GGA-PBEsol gives PtPd2NiSi4 in P4mm (-1.2% (001) biaxial strain) a cell parameter a of 3.272 Å, a lattice parameter c of 9.910 Å, a density of 9.063 g/cm^3, a mean nearest-neighbour (NN) spacing of 2.410 Å, a min. Pd–1NN distance of 2.448 Å and a longest Pd–neighbour distance in the first coordination sphere of 2.869 Å.
r2SCAN meta-GGA gives Hf5NbC6 in C2/m ((001) in-plane biaxial strain of +2%, no out-of-plane cell relaxation) a mean nearest-neighbour (NN) spacing of 2.319 Å, a min. C–1NN distance of 2.297 Å and a longest C–neighbour distance in the first coordination sphere of 2.365 Å.
GGA-PBE predicts that TiSi2 in Fm-3m has a formation energy from the elements of 0.2 eV per atom. In the lab, TiSi2 (Fddd) shows a formation enthalpy of -0.5904 eV/atom (powder, high-temperature calorimetry).
GFN1-xTB (tight binding) gives PbSi4C2Ge3 in R3m a density of electronic states g(E) within roughly 0.2 eV on either side of the Fermi level of 0.224 states/eV per atom.
r2SCAN meta-GGA gives Sn4S3Te in R-3m (on the lattice of Ge4S3Te) a mean nearest-neighbour (NN) spacing of 2.746 Å and a mean bond length between the Sn site and its 6 nearest neighbours of 2.775 Å.
MACE-MPA-0 (machine-learned potential) predicts that Hg2Nb2O7 pyrochlore has a volume per atom of 14 A^3/atom.
vdW-DF2 predicts that Sc8P3I3 in C2/m (uniaxial strain ∥ [001]: -0.5%) has a computed band gap Eg of 0.0 eV.
RPBE gives a sheet of Mo2Se2TeS (+3% biaxial strain in its plane) a computed band gap Eg of 0.0 eV.
r²SCAN+D3(BJ)-ATM gives Na3AuI4 in R-3m an electron effective mass m* of 0.65 m_0.
GGA-PBEsol gives Mg4Ni3 in C2/m (-1.5% (001) biaxial strain) a density of electronic states g(E) within roughly 0.2 eV on either side of the Fermi level of 0.609 states/eV per atom, a strain energy Es of 1.677 meV/atom and an average of the two in-plane principal stresses (tension taken as positive) of -1.076 GPa.
PET-OMat-S (machine-learned potential) gives LuCoMnO4 in R3m (-4.5% (0001) biaxial strain) a volume per atom of 12 A^3/atom.
DFT-LDA gives ZnCdSc4O8 in F-43m a computed smallest direct gap of 2.960 eV.